Simulation summary

## FeCoMnNi [Pmmm], on the lattice of FeCoPtNi
LDA (VWN) results
density of states within about 0.2 eV of the Fermi energy: 1.807 states/eV per atom
spin polarisation near the Fermi level: 11.94 %
maximum atom-resolved spin moment: 2.258 Bohr magnetons

## TmMnB2 [Pnma]
GGA-PBE results
E_form: -0.27 eV atom⁻¹

## monoclinic WCrB8 [#12]
MACE-MPA-0 (machine-learned potential) results
E_form: -0.18 eV atom⁻¹

## trigonal WTiMo2Te8 [#156]
DFT-LDA results
atomic volume: 24.6 Å^3/atom

## tetragonal Sn5MgO6 [#99], (001)-plane biaxial strain: +0.8%
r²SCAN+D3(BJ) results
atomic volume: 17.4 Å^3/atom

## tetragonal ErCuAs2 [#129]
GGA-PBE results
remark: not the ground state
atomic volume: 18.9 Å^3/atom
measured: volume 18.30 Å³/atom (293 K, diffraction)

## α-Bi2SeO5, (100)-plane biaxial strain: -1.5%
PET-OMat-S+D3(BJ) (machine-learned potential) results
atomic volume: 15.8 Å^3/atom
measured: unstrained Bi2SeO5 (Aem2): volume 15.91 Å³/atom (293 K, diffraction)

## tetragonal ordered ZrGe0.5Si0.5O4 [#82]
GGA-PBEsol results
remark: without LO-TO splitting
top zone-centre optical mode: 841 1/cm

## trigonal SnTi2MoS8 [#156], lattice parameters set to SnHf2MoS8 values
PBE+D3(BJ) results
average nearest-neighbor distance ⟨d_NN⟩: 2.482 Å
mean Ti-site bond distance (CN = 6): 2.452 Å

## orthorhombic ZrSiO4 [#65]
GGA-PBEsol results
atomic volume: 10.3 Å^3/atom
measured: ZrSiO4 (I41/amd): volume 10.95 Å³/atom (diffraction)

## rhombohedral Mg2AsBr [#160], P = 2 GPa
GGA-PBE results
cell length a: 4.357 Å
lattice parameter c: 20.13 Å
crystal density: 3.062 g/cm3
average nearest-neighbor distance ⟨d_NN⟩: 2.547 Å

## monoclinic BiSbS3 [#5], (100)-plane biaxial strain: +2.4%
GGA-PBE results
m_e*: 0.45 m₀

## Ga4Te2SeS [P3m1], +1.2% biaxial strain in the (0001) plane
PBEsol0 results
remark: doubtful: the step to a band edge, which was taken from another method's bands, may not hold here
computed band-gap energy: 1.06 eV

## trigonal HgZn5S6 [#156]
MACE-MPA-0+D3(BJ) (machine-learned potential) results
remark: without LO-TO splitting
top zone-centre optical mode: 336 1/cm

## Bi2O2Se [I4/mmm], +1.6% biaxial strain in the (110) plane, other dimensions held
GGA-PBEsol results
strain energy per atom: 5.187 meV per atom
⟨σ_∥⟩ (tension positive): 2.950 GPa

## cubic Cs2GeF6 [#225], lattice parameters set to Cs2SiF6 values
HSE06@PBE results
computed E_g^dir: 8.835 eV